{"compound": "silver nickel chromium selenide Ag2NiCr2Se6", "space_group": "C2/m, No. 12", "system": "Ni_Cr^0, 33-atom cell, chemical potentials of the pure elements", "method": "PBEsol", "formation energy [eV]": 0.4}
{"compound": "Ti4Cr3N7", "space_group": "I4mm", "method": "PBEsol+DMFT", "remark": "not the ground state", "largest lasting moment of a d shell in the paramagnet [μB]": 2.552, "largest instantaneous moment of a d shell [μB]": 2.867}
{"compound": "cesium palladium mercury chloride Cs2PdHgCl6", "space_group": "I4/mmm, No. 139", "system": "K_Cs, substitution level 1/6", "method": "RS-DDH", "theoretical widest gap near the Fermi level [eV]": 2.980, "theoretical gap between filled and empty levels [eV]": 2.980}
{"compound": "hafnium palladium silicide Hf2PdSi2", "space_group": "C2/m, No. 12", "system": "(100)-oriented surface, 17.9 Å slab", "method": "r2SCAN", "density of states within about 0.2 eV of the Fermi level [states/eV per atom]": 0.415}
{"compound": "Cd2ZnSeTe2", "space_group": "Cmc2_1, No. 36", "system": "(100)-oriented surface, 19.8 Å slab", "method": "LDA", "remark": "doubtful: it includes the strain energy of another functional's geometry", "surface energy [J/m2]": 0.4}
{"compound": "Ti2CrCN2", "space_group": "I4mm", "method": "optB86b-vdW", "remark": "not the ground state; doubtful: it includes the strain energy of another functional's geometry", "formation energy [eV/atom]": -1.2}
{"compound": "calcium copper germanide Ca2CuGe2", "space_group": "C2/m, No. 12", "system": "(010)-oriented surface, 8.6 Å slab", "method": "PBEsol", "surface energy [J/m2]": 1.1}
{"compound": "Cu7Zn2 intermetallic", "space_group": "P-62m, No. 189", "method": "PBEsol+D3(BJ)", "density of states within about 0.4 eV of the Fermi level [states/eV per atom]": 0.285}
{"compound": "VTc", "space_group": "Pm-3m", "system": "(110) surface, 6.3 Å film", "method": "HSE06", "density of states within about 0.2 eV of the Fermi level [states/eV per atom]": 0.591}
{"compound": "potassium gold copper phosphide K4AuCuP2", "space_group": "C2/m, No. 12", "method": "MACE-MPA-0 (machine-learned potential)", "bulk modulus [GPa]": 21}
{"compound": "titanium telluride TiTe5", "space_group": "Cmcm, No. 63", "system": "atomically thin sheet, 2-layer", "method": "HSE06+D3(BJ)", "theoretical band gap [eV]": 0.0}
{"compound": "GdNi4In", "space_group": "F-43m", "method": "PBEsol+SOC", "magnetic moment [μB/atom]": 1.2, "measured": "saturation moment per atom = 1.15 μB (powder, 2 K, SQUID magnetometry)"}
{"compound": "TaWSi", "space_group": "Pnma", "system": "Nb substituting for Ta, 1 in 8", "method": "r2SCAN", "lattice constant a [Å]": 6.759, "lattice constant b [Å]": 3.399, "lattice constant c [Å]": 8.048, "mean distance from the doped site to its 15 nearest neighbours [Å]": 3.001, "change in volume per atom [%]": 0.119}
{"compound": "Si2As2O", "space_group": "Cmc2_1, No. 36", "method": "B3LYP", "median energy of the optical transitions [eV]": 5.840}
{"compound": "tin germanide SnGe13", "space_group": "P1, No. 1", "system": "As_Ge (site 12 of 13), substitution level 1/26", "method": "r2SCAN", "density of states within about 0.4 eV of the Fermi level [states/eV per atom]": 0.167}
{"compound": "indium gallium aluminum nitride In3Ga2AlN6", "space_group": "R3, No. 146", "system": "Pb_Ga (site 1 of 2), substitution level 1/4", "method": "HSE06", "remark": "doubtful: the moment doesn't fit the electron count, so bands are partly filled on this k-mesh", "theoretical widest gap near the Fermi level [eV]": 0.422, "theoretical gap between filled and empty levels [eV]": 0.000, "net spin moment of the cell [μB]": 0.750, "largest spin moment on one atom [μB]": 0.137}
{"compound": "yttrium gold aluminum germanide Y3AuAl3Ge2", "space_group": "P31m, No. 157", "system": "Hf_Y, substitution level 1/9", "method": "MS-B86bl", "remark": "doubtful: it includes the strain energy of another functional's geometry", "substitution energy [eV]": 1.1}
{"compound": "sodium thallium arsenide Na2TlAs", "space_group": "P2_1/m, No. 11", "method": "r2SCAN", "formation energy [eV/atom]": -0.4}
{"compound": "Co3Ni4Al7", "space_group": "Pm", "system": "neutral Al vacancy (site 1 of 7), 28-atom cell, from the pure elements", "method": "HSE06", "remark": "doubtful: it includes the strain energy of another functional's geometry", "formation energy [eV]": 3.1}
{"compound": "In3Ga5P5As3", "space_group": "Pmm2", "method": "r2SCAN", "lattice constant a [Å]": 4.016, "lattice constant b [Å]": 4.023, "lattice constant c [Å]": 22.93}
{"compound": "Na3HClF", "space_group": "C2/m, No. 12", "method": "r2SCAN", "remark": "doubtful", "hole mass (harmonic mean over directions) [m_e]": 2.454}
{"compound": "lanthanum iron zinc carbide La2FeZnC", "space_group": "P4/mmm, No. 123", "system": "Ga_Zn, doped with 16.7% gallium", "method": "HSE06", "density of states within about 0.4 eV of the Fermi level [states/eV per atom]": 0.548, "spin polarisation near the Fermi level [%]": 9.47, "net spin moment of the cell [μB]": 12.83, "largest spin moment on one atom [μB]": 2.786}
{"compound": "PdPt3In4", "space_group": "Im-3m", "method": "r²SCAN-L", "density of states within about 0.4 eV of the Fermi level [states/eV per atom]": 0.356, "energy of mixing from PdIn and PtIn in the Pm-3m structure [meV/atom]": -5.471}
{"compound": "HfTaNbC3", "space_group": "P3m1", "system": "neutral O interstitial, 48-atom cell, from the pure elements", "method": "optPBE-vdW", "remark": "doubtful: it includes the strain energy of another functional's geometry", "formation energy [eV]": 0.6}
{"compound": "La2Sc4As2S", "space_group": "Cm, No. 8", "method": "PBEsol", "volume [Å³/atom]": 23}
{"compound": "indium aluminum arsenide In5Al2As7", "space_group": "P1, No. 1", "system": "In_As^0 (site 6 of 7), 28 atoms per supercell", "method": "PBEsol", "remark": "doubtful", "net spin moment of the cell [μB]": 0.360, "largest spin moment on one atom [μB]": 0.043}
{"compound": "Mg9In2Al intermetallic", "space_group": "P4/mmm, No. 123", "system": "Va_Mg^0 (site 1 of 4), 48 atoms per supercell", "method": "v2-sregTM", "density of states within about 0.4 eV of the Fermi level [states/eV per atom]": 0.418}
{"compound": "Cd4AsSe2I", "space_group": "I-42m", "method": "HISS", "electron effective mass [m_e]": 0.12}
{"compound": "CaY2Ru intermetallic", "space_group": "P4/mmm, No. 123", "method": "PET-MAD-S 1.6 (machine-learned potential)", "remark": "without LO-TO splitting", "highest zone-center phonon [cm-1]": 185}
{"compound": "RuPtNi2Al4 intermetallic", "space_group": "P4mm, No. 99", "system": "Va_Al^0 (next to 6 Al, 4 Ni and 4 Pt), 32-atom cell, chemical potentials of the pure elements", "method": "PBEsol", "formation energy [eV]": 2.0}
{"compound": "RuCu4Ni4 intermetallic", "space_group": "I4/mmm, No. 139", "method": "r2SCAN", "bulk modulus [GPa]": 197}
{"compound": "BaAgCrTe3", "space_group": "P21/m", "system": "Na substituting for Ba, 1 in 4", "method": "r2SCAN", "remark": "doubtful: the moment doesn't fit the electron count, so bands are partly filled on this k-mesh", "net spin moment of the cell [μB]": 11.61, "largest spin moment on one atom [μB]": 3.372}